TiSiO4 [P2] / DFT (PBE) / minimum first-shell distance around Ti 1.808 Å / maximum distance from Ti to its first-shell neighbors 1.826 Å
monoclinic NbTe$_{2}$ [C2/m] / PBE+D3(BJ) / electronic DOS in a window of about ±0.2 eV centered on the Fermi energy 0.401 states/eV per atom
Mg2HfSnO6 [P4/mmm] / DFT (PBE) / V/N 13.3 Å3/atom
NbCrAlC [P-6m2], (11-20) in-plane biaxial strain of +2.4% / r2SCAN meta-GGA / electronic DOS in a window of about ±0.2 eV centered on the Fermi energy 0.661 states/eV per atom / energy relative to the unstrained structure 17.08 meV atom⁻¹ / average in-plane stress (tensile positive) 8.663 GPa
β-FeB [Pnma], +1.6% biaxial strain in the (001) plane / DFT (PBEsol) / maximum distance from B to its first-shell neighbors 1.804 Å / strain component in the direction normal to (001) -1.183 %
Nb2O5 [I4/mmm], at 5 GPa / HSE06@PBE / computed direct band gap 2.985 eV; vs expt.: Nb2O5 (orthorhombic, Pbam) at ambient pressure: band gap 3.5 eV
SbVSe4 [P63/mmc], -1.2% biaxial strain in the (0001) plane / PBE+D3(BJ) / strain component in the direction normal to (0001) 1.498 %
Al4B4N7As [Pm] / optB86b-vdW / electronic DOS in a window of about ±0.4 eV centered on the Fermi energy 0.059 states/eV per atom
CaHgOS [P63mc], +1.6% biaxial strain in the (0001) plane / SevenNet-0 (machine-learned potential) / V/N 20.9 Å3/atom
Cd$_{2}$Zn$_{2}$TeSe$_{3}$ [Fmm2] / DFT-LDA / lowest q = 0 optical phonon frequency ν$_{opt}$ (minus sign if imaginary) 50.39 cm⁻¹
SiPdGe [P4/nmm] / DFT-LDA (remark: doubtful: it includes the strain energy of another functional's geometry) / ΔH$_{f}$ 0.02 eV per atom
BiAlO3 [R-3c] / r2SCAN meta-GGA / V/N 10.8 Å3/atom
ordered Hf$_{0.75}$Zr$_{0.25}$O$_{2}$ [P-1] / r2SCAN meta-GGA / average electron effective mass 1.11 mₑ
B1 HfC / MACE-MPA-0 (machine-learned potential) / modulus of rigidity (Hill average) 205.0 GPa / E$_{Hill}$ 496.9 GPa / elastic stiffness constant C$_{11}$ 570.0 GPa / elastic stiffness constant C$_{12}$ 146.5 GPa / elastic stiffness constant C$_{44}$ 200.6 GPa / ν$_{VRH}$ 0.212; vs expt.: shear modulus 193 GPa (B1 NaCl), Young's modulus 414 GPa, C11 500 GPa (B1 NaCl, 298 K), C12 114 GPa (B1 NaCl, 298 K), C44 180 GPa, Poisson's ratio 0.17 (298 K)
ReFePdNi5 [P4/mmm] / AM05 / total magnetic moment per atom 0.56 μ_B/atom
HfZr3Si8 [Amm2], on the lattice of HfTi3Si8 / DFT (PBE) / average nearest-neighbor distance ⟨d$_{NN}$⟩ 2.513 Å / mean distance d$_{avg}$ of the 10 nearest atoms from the Zr site 2.705 Å